r²SCAN gives BaInBi [No. 156] a directional harmonic mean hole mass ⟨1/mh*⟩⁻¹ of 0.213 m_e.
MS1 gives a sheet of WMoS2Se2 [P2/m] (3 layers) (remark: doubtful) a valence band maximum below the vacuum level of 5.55 eV.
PBE0 gives O_i^0 in LaTaN2O [No. 26] (40-atom supercell) a calculated largest energy gap near the Fermi level of 2.673 eV and a calculated HOMO-LUMO energy gap ΔEHL of 2.673 eV. When undoped LaTaN2O (C2/m) is measured, the band gap is 1.99 eV (powder, diffuse reflectance).
MS-PBEl gives Li_Pt (next to 11 Pt and 1 Ti) in TiPt8 [No. 139] (12.5% Li substitution) a density of states within about 0.4 eV of the Fermi energy of 0.703 states/eV per atom.
PBEsol predicts that TaMo8 [No. 139] has a density of states within about 0.2 eV of the Fermi energy of 0.555 states/eV per atom.
vdW-DF3-opt2 predicts that a (101) slab of Sc2NiAl4Si2 [No. 139] (7.8-Å-thick slab) has a vacuum work function of 4.39 eV.
optB88-vdW predicts that Ca_Sn^0 in Ba4CaSn3O12 [No. 229] (40-atom supercell) has a density of states within about 0.4 eV of the Fermi energy of 0.839 states/eV per atom.
optB88-vdW gives Ti2Zn3Al3 [No. 47] (remark: doubtful: the average over energy may be far from the value at the Fermi level itself, and can even change the other way) a density of states within about 0.4 eV of the Fermi energy of 0.357 states/eV per atom.
r²SCAN gives Ta2W3Mo4 [P-3m1] a heat of formation of -0.13 eV/atom.
SG4 predicts that Sc2Ag3 [No. 139] has a volume of 18.7 Å³ per atom.
PET-OMat-S (machine-learned potential) predicts that Sn_Ge^0 (site 1 of 4) in SnGe7 [No. 115] (32-atom supercell, Sn-rich conditions) has a formation energy of 0.17 eV.
SCAN+rVV10 predicts that a (001) slab of Pt8Ge [No. 139] (5.9-Å-thick slab) (remark: doubtful: it includes the strain energy of another functional's geometry) has a surface energy γ of 2.18 J m-2.
OFR2 predicts that a neutral S vacancy in Sc4As3S [Cmmm] (32-atom cell) has a density of states within about 0.4 eV of the Fermi energy of 0.296 states/eV per atom.
HSE06 gives Pd3Cu2Sb [P2/m] a calculated bandgap of 0.00 eV.
r²SCAN gives the (11-20) surface of V3PO7 [R3m] (4.0 Å film) a largest on-site spin moment of 1.936 Bohr magnetons.
r²SCAN predicts that RbK2Ag3Sb2 [No. 166] has a calculated largest energy gap near the Fermi level of 1.445 eV and a calculated HOMO-LUMO energy gap ΔEHL of 1.445 eV.
PBEsol predicts that Cd3Zn4S4Se3 [No. 160] has a calculated largest energy gap near the Fermi level of 0.698 eV and a calculated HOMO-LUMO energy gap ΔEHL of 0.698 eV.
AM05 gives Ni3C [No. 182] a density of states within about 0.4 eV of the Fermi energy of 0.694 states/eV per atom.
PBEsol gives Cs4TeSeO8 [Cmmm] a heat of formation of -1.22 eV/atom.
mBEEF gives Bi_Sn in Al2SnTe [No. 122] (sublattice concentration 1/8) a calculated largest energy gap near the Fermi level of 1.240 eV and a calculated HOMO-LUMO energy gap ΔEHL of 0.000 eV.
r²SCAN predicts that Al_Ge (next to 2 Ge and 2 Si) in Sn2Ge3Si7 [No. 8] (sublattice concentration 1/9) has an a of 13.32 angstrom, a b-axis lattice constant of 4.010 angstrom, a cell length c of 11.45 angstrom, a mean distance between the dopant and its 4 nearest neighbours of 2.452 angstrom and a change in cell volume per atom of 0.224 %.
HISS predicts that a (001) slab of LiO [No. 62] (9.2-Å-thick slab) has a CBM depth below vacuum of 0.91 eV.
optB86b-vdW+U+SOC gives Mn_Ag in LaAgO [No. 129] (sublattice concentration 1/8) (remark: doubtful: the moment doesn't fit the electron count, so bands are partly filled on this k-mesh) a total magnetization of the cell of 5.152 Bohr magnetons, a largest on-site spin moment of 4.575 Bohr magnetons and a largest orbital moment magnitude on any atom of 0.001 Bohr magnetons.
rev-vdW-DF2 predicts that Se_I (next to 2 I) in SbI3Cl8 [No. 2] (16.7% Se substitution) has a calculated HOMO-LUMO energy gap ΔEHL of 0.036 eV.